The H interstitial in ordered Cd0.5Zn0.5SnSb2 (space group I-4) was studied in the study of a defect (r2SCAN+rVV10, against HSE06's band edges), where its formation energy of the defect with the Fermi level at mid-gap, under growth conditions that favour it equals 1.62 eV.
A (110)-oriented surface of ordered Cd0.25Zn0.75S (space group I-42m) was studied in HSE06, as a correction to r2SCAN+rVV10, where its ionisation energy (IE) of the most stable crystal face calculated with HSE06 equals 6.71 eV and its EA (HSE06) equals 3.67 eV.
Fe11O12 (space group P-1) was studied in r2SCAN+U, where its total magnetic moment per atom equals 0.0 Bohr magnetons per atom.
Within r2SCAN+rVV10, ScNiSn (space group Pnma) is found to have an E_f of -0.7 eV atom⁻¹.
Within r2SCAN+rVV10, FeNb3Se10 (space group Pm) is found to have a total magnetic moment per atom of 0.0 Bohr magnetons per atom.
A (010)-oriented surface of CdAsP (space group I212121) was studied in r2SCAN+rVV10 (remark: from the mean of two faces 0.3 eV apart; about 1.2 eV less on a face of like energy), where its electron affinity (semilocal DFT) equals 4.72 eV and its ionization potential (semilocal DFT) equals 5.57 eV.
Within a fit to the RPA's screening (on r2SCAN's bands), thenardite-type cadmium orthosilicate is found to have an inverse range of the dielectric screening of 1.42 Å⁻¹.
A (114)-oriented surface of Ni3Pt4Al (space group I4/mmm) was studied in DFT (r2SCAN), where its adsorption energy of H2O calculated with the r²SCAN functional equals -0.62 eV, its adsorption energy of NH3 calculated with the r²SCAN functional equals -1.02 eV and its H2O adsorption energy minus NH3 adsorption energy with the r2SCAN meta-GGA functional equals 0.405 eV.
Within DFT (r2SCAN), V5InC2 (space group Immm) is found to have an E_f of -0.3 eV atom⁻¹.
Within DFT (r2SCAN), a (110)-oriented surface of La3B2N4 (space group Immm) is found to have a surface energy per unit area of 1.1 J/m2.
Within DFT (r2SCAN), LiPd2Cu (space group P4/mmm) is found to have an E_f of -0.3 eV atom⁻¹.
LaMgSi2 (space group I41/amd) was studied in DFT (r2SCAN), where its total magnetic moment per atom equals 0.0 Bohr magnetons per atom.
Within B3LYP, Ag16Al8B8SeS31 (space group P1) is found to have a total magnetic moment per atom of 0.0 Bohr magnetons per atom.
Sr2Mn2O5 (space group Pbam) was studied in r2SCAN+U+rVV10, where its ρ equals 5.41 g/cm3 and its E_compound − E_competing phases equals -19 meV/atom.
Within DFT (r2SCAN), Co3S4 (space group Fd-3m) is found to have a mean atomic volume of 15 A^3/atom. Experiment gives it a volume of 14.84 Å³/atom (diffraction).
A (0001)-oriented surface of Pt3SnBi5 (space group P31m) was studied in DFT (r2SCAN), where its r2SCAN E_ads(CO2, molecular) equals -0.08 eV.